Calculated properties

- Pd5Ni (P4/mmm): r2SCAN+SOC magnetization M 0.4 μ_B/atom
- α-quartz germanium dioxide: B1WC V/N 14 Å³/atom [experimental value: volume = 13.53 Å³/atom (diffraction)]
- Rb2YSbTe4 (P2/m): revPBE0 calculated Eg 2.4 eV
- Ti3Nb2Pd (P4/mmm, no. 123): optB86b-vdW average DOS within approximately ±0.4 eV of the Fermi level 1.244 states/eV per atom
- SrCa2LaRu (P4/mmm): HSE06 ΔHf 0.0 eV per atom
- ordered Al0.8Ga0.2N (Immm, no. 71), (001) plane strained biaxially by -3.6%, remaining dimensions unchanged: HSE06 calculated smallest valence-to-conduction band gap at the same k-point 4.845 eV
- SrCaYAgSe4 (P2/m, no. 10): MS0 effective mass of electrons 0.47 m_0
- In2Ga2NAs3 (Cm, no. 8): LAK (remark: doubtful: it includes the strain energy of another functional's geometry) ΔHf -0.3 eV per atom
- ZrTiAu (I4mm, no. 107): HSE06 average DOS within approximately ±0.2 eV of the Fermi level 0.294 states/eV per atom, mean carrier speed at the Fermi energy 5.538 10⁵ m/s, Voigt–Reuss–Hill shear modulus 62.61 GPa, VRH Young's modulus 163.0 GPa, elastic stiffness coefficient c11 213.1 GPa, elastic stiffness coefficient c12 86.96 GPa
- FePb2 (Fmmm, no. 69): LDA V/N 20 Å³/atom
- VNbC (R3m, no. 160): SCAN V/N 13 Å³/atom
- Hg3Zn3S5Se (P3m1): HSE06 calculated Eg 1.3 eV
- BeCN2 (I-4m2, no. 119): TASK (remark: doubtful) orientationally averaged effective hole mass (harmonic average) 0.824 m_0
- Ag2ZrCl6 (R-3, no. 148): r2SCAN+D3(BJ) lattice constant a 6.587 angstrom, cell length c 17.49 angstrom, mass density 3.939 g/cm³, average nearest-neighbor distance ⟨dNN⟩ 2.502 angstrom, d_min(Zr–first shell) 2.475 angstrom, longest Zr–X distance (X = first-shell neighbor) 2.475 angstrom
- KPtO6I (P312): r2SCAN+D3(BJ)-ATM V/N 15 Å³/atom
- MgNiO2 (P4/mmm, no. 123): OFR2 average DOS within approximately ±0.4 eV of the Fermi level 0.118 states/eV per atom, DOS spin polarization near EF 5.08 %, largest local spin magnetic moment μ_spin 1.632 Bohr magnetons
- SrCa2Sb2 (P-3m1, no. 164): mBEEF V/N 37 Å³/atom
- ordered Cd0.5Hg0.5Se0.5Te0.5 (Pmm2, no. 25): r2SCAN+D3(BJ)-ATM V/N 32 Å³/atom
- Au3Ag3Sn2 (P-6m2, no. 187): PBEsol average DOS within approximately ±0.2 eV of the Fermi level 0.272 states/eV per atom
- AgZnInS3 (Cm, no. 8): rev-vdW-DF2 (remark: doubtful) orientationally averaged effective hole mass (harmonic average) 1.023 m_0
- YScPdAg (Amm2, no. 38): r2SCAN+SOC ΔHf -0.6 eV per atom
- Cs2CaCl2I2 (I4/mmm, no. 139): HSE06+BSE real part of the complex refractive index at 589 nm with excitonic effects 1.925
- ordered Mg0.5Zn0.5S0.5Se0.5 (R3m, no. 160), -0.8% equibiaxial strain in (10-10): PBEsol on HSE06 bands+SOC electron mobility (directional average, 300 K) 433.0 cm²/Vs, average in-plane electron mobility at room temperature (strain plane) 418.9 cm²/Vs, electron drift mobility at room temperature, perpendicular to the strain plane 461.2 cm²/Vs, isotropically averaged hole mobility (T = 300 K) 51.25 cm²/Vs, 300 K average hole mobility in the plane of the applied strain 49.64 cm²/Vs, hole drift mobility perpendicular to the plane of strain (T = 300 K) 54.46 cm²/Vs
- CoAgTe4 (P2/m, no. 10), at p = 1 GPa: LDA average DOS within approximately ±0.2 eV of the Fermi level 0.557 states/eV per atom
- LiLa2NbO6 (P21/c), +0.5% biaxial strain in the (001) plane: HSE06 calculated smallest valence-to-conduction band gap at the same k-point 5.159 eV
- K5H4F (C2/m, no. 12): PET-MAD-S 1.6 (machine-learned potential) (remark: without LO-TO splitting) highest Γ-point phonon frequency 757 1/cm
- ordered CdAs1.5P0.5 (C2, no. 5): HSE06 calculated Eg 1.1 eV
- ordered In0.5Al0.5As0.25P0.75 (P3m1, no. 156): PBEsol V/N 23 Å³/atom
- ordered In0.5Al0.5P0.5Sb0.5 (Pmm2, no. 25), -2% equibiaxial strain in (001): HSE06 calculated smallest valence-to-conduction band gap at the same k-point 0.849 eV
- YTiN2 (R-3m, no. 166): PBEsol bulk modulus B0 225 GPa
- BaSrCdAs2 (Cmc21), on the lattice of BaSrMgAs2: PBEsol calculated smallest valence-to-conduction band gap at the same k-point 0.569 eV
- CoNi2 (I4/mmm, no. 139): r2SCAN (remark: without LO-TO splitting) highest Γ-point phonon frequency 288 1/cm